First-principles data

ZrSiC₂ in No. 186 by PET-OMat-S (machine-learned potential) => B_0 162 GPa
ordered Sn₀.₃₇₅Si₀.₁₂₅Ge₀.₅ in No. 8, pressurized to 2 GPa by DFT-r2SCAN => lowest q = 0 optical phonon frequency ν_opt (minus sign if imaginary) 33.92 cm^-1
As₂SSe₂ in No. 166 by SevenNet-l3i5+D3(BJ) (machine-learned potential) => formation energy per atom -0.2 eV/atom
Sc₂AuIn in No. 123, pressurized to 1 GPa by SCAN => V/N 20 A^3/atom
Ag2CaSnCl6 in R3 by DFT-PBEsol (remark: doubtful) => m_h* (harmonic average over directions) 1.388 m_0
ordered Cd₀.₇₅Zn₀.₂₅S₀.₂₅Te₀.₇₅ in No. 160, under biaxial strain of +3% in the (112̄0) plane by PET-OMat-S+D3(BJ) (machine-learned potential) (remark: without LO-TO splitting) => highest phonon wavenumber at q = 0 (without LO–TO splitting) 254 cm^-1
TaZn3 in P4/mmm by DFT-PBEsol => lowest q = 0 optical phonon frequency ν_opt (minus sign if imaginary) 104.9 cm^-1, e-ph resistivity at 300 K (I ∥ ab) 9.135 μΩ-cm, phonon-limited resistivity along the c axis at 300 K 25.80 μΩ-cm, total EPC strength λ 0.268, mean free path l_e of conduction electrons at 300 K 14.87 nm
β-Sn, under biaxial strain of -1.2% in the (100) plane by DFT-PBEsol => V/N 27 A^3/atom [lab value: unstrained Sn (I41/amd): volume 27.06 Å³/atom (298 K, diffraction)]
PtNiCu2 in I4/mmm by DFT-r2SCAN => ρ(300 K) 6 μΩ-cm
Co₅Ni in No. 123 by MEAM (force field) => B_0 198 GPa
TaNbC in P-1 by DFT-HSE06 => calculated E_g 0.0 eV
GaAsS₄ in No. 82 by r2SCAN+D4 => V/N 23 A^3/atom
Ba2SeS2 in C2/m by DFT-r2SCAN => V/N 31 A^3/atom
IrCu8 in I4/mmm, +0.75% uniaxial strain along [110] by DFT-PBEsol => density of states within about 0.2 eV of the Fermi energy 0.473 states/eV per atom, strain energy 0.196 meV per atom, tension-positive uniaxial stress 0.638 GPa
coesite (SiO₂) in No. 15 by vdW-DF3-opt1 => calculated minimum direct band gap 5.846 eV [lab value: SiO2 (P42/mnm): optical gap 8.75 eV (single crystal, 290 K, optical absorption threshold)]
SnSi6C in P-42m, +2.4% biaxial strain in the (001) plane, other dimensions held by DFT-r2SCAN => calculated E_g 0.0 eV
gamma-MoC in P-6m2, -2% biaxial strain in the (0001) plane by DFT-HSE06 (remark: without LO-TO splitting) => highest phonon wavenumber at q = 0 (without LO–TO splitting) 652 cm^-1
YScAl₂N₄ in No. 99 by TM (remark: doubtful: the gap is so narrow that the bands may be inverted) => m_e* 0.22 m_0
ordered Cd₀.₆Zn₀.₄Se₀.₈Te₀.₂ in No. 8, pressurized to 4 GPa by DFT-r2SCAN (remark: without LO-TO splitting) => highest phonon wavenumber at q = 0 (without LO–TO splitting) 238 cm^-1
FePt₂Zn in No. 123 by LDA (VWN) => density of states within about 0.2 eV of the Fermi energy 0.487 states/eV per atom, average band velocity magnitude at E_F 5.525 10⁵ m/s, spin polarisation near the Fermi level -38.24 %, max. atomic spin moment m_s 2.956 μ_B
AgTaWMo in No. 35 by DFT-r2SCAN => mass density 14.23 g/cm^3, average nearest-neighbor distance ⟨d_NN⟩ 2.732 angstrom, lattice parameter along the a axis 3.220 angstrom, lattice constant b 4.415 angstrom, c 9.330 angstrom, mean Ag-site bond distance (CN = 14) 2.983 angstrom
ordered KNa₀.₅Li₀.₅S₀.₅Se₀.₅ in No. 25 by DFT-r2SCAN => V/N 25 A^3/atom
Ti₂CuB₂ in No. 65 by DFT-HSE06 => density of states within about 0.2 eV of the Fermi energy 0.276 states/eV per atom
Cd₄SnS₅ in No. 139 by DFT-r2SCAN => formation energy per atom -0.7 eV/atom